Computed values

A neutral Te vacancy (next to 4 Zn) in Cd4Zn4S5Te3 [P3m1] (48-atom cell) was studied in HSE06 (remark: doubtful), where its calculated largest gap near E_F equals 0.425 eV.
Within optB88-vdW, Ge1 Hf2 O8 Si1 [I-4m2] is found to have an atomic volume of 11.5 Å³/atom.
Within OFR2, a (110) slab of Rh1 Ti2 [I4/mmm] (4.3 Å slab) (remark: doubtful: it includes the strain energy of another functional's geometry) is found to have a specific surface energy of 2.22 J m-2.
A (100) slab of Ni1 P2 Y1 [I-4m2] (3.8 Å slab) was studied in r2SCAN, where its average nearest-neighbor distance equals 2.343 Å, its film thickness measured between the outermost atomic centers equals 2.277 Å and its smallest interatomic separation equals 2.200 Å.
A (010) slab of Sn1 Te4 Y4 [C2/m] (4.3 Å slab) was studied in HSE06, where its electron affinity equals 3.86 eV.
Within MACE-MPA-0 (machine-learned potential), HfGeO4 [I41/amd] is found to have a lowest zone-center optical phonon frequency (negative if imaginary) of 117.5 cm⁻¹.
Within HSE06, a (010) slab of O5 Ti1 W1 [Cm] (5.7 Å slab) is found to have a specific surface energy of 0.68 J m-2.
Within r2SCAN, a neutral N vacancy (site 1 of 8) in Al6 In1 N8 Sc1 [P3m1] (periodic cell with 64 atoms) (remark: doubtful) is found to have a total magnetization of the cell of 0.250 Bohr magnetons and a maximum atom-resolved spin moment of 0.014 Bohr magnetons.
IrNi2Pd3 [Amm2] was studied in r2SCAN, where its average distance d_avg from Pd to the 12 nearest atoms equals 2.702 Å.
A neutral Mo vacancy (site 1 of 2) in Mo2 Nb2 P7 Ta3 [P3m1] (42-atom cell, chemical potentials of the pure elements) was studied in vdW-DF3-opt1 (remark: doubtful: it includes the strain energy of another functional's geometry), where its formation energy equals 3.16 eV.
Within PET-OMAD-S+D3(BJ) (machine-learned potential), C1 N2 Zn1 [I-42d] is found to have an atomic volume of 12.6 Å³/atom. As measured, it has a volume of 13.16 Å³/atom (293 K, diffraction).
A free-standing 2D crystal of H2 Li1 N1 was studied in MS2, where its ionization potential (IP) equals 4.58 eV.